Simulation summary

CsTlO2 (space group R-3m) | PBEsol+D3(BJ) | calculated largest gap near E_F: 1.009 eV | calculated energy of the lowest unoccupied state relative to the highest occupied state: 1.009 eV
La3NTe3 (space group C2/m) | AM05+SOC | calculated largest gap near E_F: 1.088 eV | calculated energy of the lowest unoccupied state relative to the highest occupied state: 1.088 eV
NaBiTi2O6 (space group P4mm), neutral point defect Vac_O (4-fold site), 30-atom cell | DFT-HSE06 (remark: doubtful) | calculated largest gap near E_F: 1.836 eV; vs measured: undoped Na0.5Bi0.5TiO3 (alloy, R3c): optical gap = 3.03 eV (ceramic, UV-visible)
InGaTe3 (space group P21/c), point defect Si_Ga, 1 in 8 | DFT-HSE06 | calculated largest gap near E_F: 1.194 eV | calculated energy of the lowest unoccupied state relative to the highest occupied state: 0.000 eV
rutile SnO2 (space group P42/mnm) | optB88-vdW | calculated largest gap near E_F: 1.099 eV | calculated energy of the lowest unoccupied state relative to the highest occupied state: 1.099 eV; vs measured: band gap = 3.7 eV (n-type)
CsYZnSe3 (space group Cmcm) | DFT-HSE06 | calculated largest gap near E_F: 3.111 eV | calculated energy of the lowest unoccupied state relative to the highest occupied state: 3.111 eV; vs measured: band gap = 2.29 eV (orthorhombic, single crystal, (001) face)
baddeleyite-type TiO2 (space group P21/c), point defect Mn_Ti, 1 in 8 | r2SCAN+rVV10 | calculated largest gap near E_F: 2.155 eV | calculated energy of the lowest unoccupied state relative to the highest occupied state: 2.155 eV; vs measured: undoped TiO2 (phase not stated): band gap = 3.0 eV (298 K)
NaCuS (space group P63/mmc), neutral O interstitial, 24-atom cell | MVS | calculated largest gap near E_F: 0.997 eV | calculated energy of the lowest unoccupied state relative to the highest occupied state: 0.997 eV
SrCaZn2As3 (space group P-1), neutral Ca-on-Sr antisite, 28-atom cell | GAM | calculated largest gap near E_F: 0.225 eV | calculated energy of the lowest unoccupied state relative to the highest occupied state: 0.225 eV
InGa7Se4S4 (space group Pm), point defect As_Se (site 3 of 4), 1 in 8 | r2SCAN+D3(BJ)-ATM | calculated largest gap near E_F: 1.264 eV | calculated energy of the lowest unoccupied state relative to the highest occupied state: 0.000 eV
ZnGeO3 (space group Pnma), point defect Pt_Ge, 1 in 8 | DFT-HSE06 | calculated largest gap near E_F: 3.467 eV | calculated energy of the lowest unoccupied state relative to the highest occupied state: 3.467 eV
Mg2GeO4 (space group Fddd) | PBEsol+D3(BJ) | calculated largest gap near E_F: 3.166 eV | calculated energy of the lowest unoccupied state relative to the highest occupied state: 3.166 eV; vs measured: Mg2GeO4 (spinel, Fd-3m): optical gap = 5.1 eV (film, spectroscopic ellipsometry)
UNiO4 (space group Imma) | DFT-HSE06 | calculated largest gap near E_F: 2.908 eV | calculated energy of the lowest unoccupied state relative to the highest occupied state: 2.908 eV | largest atomic spin magnetic moment: 1.707 μB
Mg4Zn12S4Te11I (space group Cm) | DFT-HSE06 (remark: doubtful) | calculated largest gap near E_F: 1.160 eV | largest atomic spin magnetic moment: 0.000 μB
TlHgGaF6 (space group P312) | DFT-PBEsol | calculated largest gap near E_F: 2.561 eV | calculated energy of the lowest unoccupied state relative to the highest occupied state: 2.561 eV
ordered Sc0.5In0.5N (space group Pmmm) | DFT-HSE06 | calculated largest gap near E_F: 2.293 eV | calculated energy of the lowest unoccupied state relative to the highest occupied state: 2.293 eV
CaPb2SnTe4 (space group P2/m) | DD-PBE0 | calculated largest gap near E_F: 0.764 eV | calculated energy of the lowest unoccupied state relative to the highest occupied state: 0.764 eV
ordered Ga0.875Al0.125Sb (space group Amm2), point defect Si_Ga (site 3 of 4), 1 in 14 | DFT-HSE06 | calculated largest gap near E_F: 0.543 eV | calculated energy of the lowest unoccupied state relative to the highest occupied state: 0.000 eV
monoclinic Ba2BiTaO6, substitutional vanadium impurity at the Bi site, 1 in 4 | BLYP (remark: doubtful) | calculated largest gap near E_F: 0.754 eV; vs measured: Ba2BiTaO6 (R-3): band gap = 3.2 eV (film, 40 nm, optical absorption)
ordered AlP0.5As0.5 (space group Pca21) | DD-RSH-CAM | calculated largest gap near E_F: 1.240 eV | calculated energy of the lowest unoccupied state relative to the highest occupied state: 1.240 eV
beta-ZnB4O7, point defect Al_B (site 1 of 2), 1 in 16 | DD-RSH-CAM | calculated largest gap near E_F: 9.598 eV | calculated energy of the lowest unoccupied state relative to the highest occupied state: 9.598 eV
chalcopyrite MgSiAs2, point defect Sb_As, 1 in 32 | DFT-HSE06 | calculated largest gap near E_F: 1.770 eV | calculated energy of the lowest unoccupied state relative to the highest occupied state: 1.770 eV; vs measured: undoped MgSiAs2 (I-42d): band gap = 1.83 eV
Zn8S3Se4Te (space group Pm), neutral point defect Se_i, 32-atom cell | DFT-HSE06 | calculated largest gap near E_F: 1.941 eV | calculated energy of the lowest unoccupied state relative to the highest occupied state: 1.941 eV
chalcopyrite ZnGeAs2, point defect In_Ge, 1 in 10 | TASK | calculated largest gap near E_F: 1.044 eV | calculated energy of the lowest unoccupied state relative to the highest occupied state: 0.000 eV; vs measured: undoped ZnGeAs2 (chalcopyrite, I-42d): band gap = 1.15 eV (at Γ)
pseudobrookite-type Al2TiO5, point defect In_Al, 1 in 12 | DFT-r2SCAN (remark: doubtful: the cell isn't fully relaxed) | calculated largest gap near E_F: 3.456 eV | calculated energy of the lowest unoccupied state relative to the highest occupied state: 3.456 eV
Mg4AlTaO8 (space group F-43m), point defect W_Ta, 1 in 4 | DFT-PBEsol | calculated largest gap near E_F: 3.283 eV | calculated energy of the lowest unoccupied state relative to the highest occupied state: 0.000 eV
Pb3CdSeTe3 (space group Amm2), point defect Al_Pb (next to 2 Se and 4 Te), 1 in 12 | DFT-HSE06 | calculated largest gap near E_F: 0.397 eV | calculated energy of the lowest unoccupied state relative to the highest occupied state: 0.000 eV
Al6PAsSb4 (space group P1) | DFT (LDA) | calculated largest gap near E_F: 0.803 eV | calculated energy of the lowest unoccupied state relative to the highest occupied state: 0.803 eV
Zn4SSeTe2 (space group R3m), neutral point defect S_Te (site 1 of 2), 32-atom cell | DFT-HSE06 | calculated largest gap near E_F: 1.353 eV | calculated energy of the lowest unoccupied state relative to the highest occupied state: 1.353 eV
CdZn5Se3Te3 (space group Cm) | DFT-HSE06 | calculated largest gap near E_F: 1.849 eV | calculated energy of the lowest unoccupied state relative to the highest occupied state: 1.849 eV
CdZn3O4 (space group R-3m), neutral Zn-on-Cd antisite, 32-atom cell | DFT-HSE06 | calculated largest gap near E_F: 2.013 eV | calculated energy of the lowest unoccupied state relative to the highest occupied state: 2.013 eV; vs measured: CdZn3O4 (alloy, P63mc): band gap = 2.46 eV (film, near-band-edge luminescence)
GaAlPAs (space group Pmm2), neutral point defect Al_P, 32-atom cell | DFT-r2SCAN | calculated largest gap near E_F: 0.616 eV | calculated energy of the lowest unoccupied state relative to the highest occupied state: 0.000 eV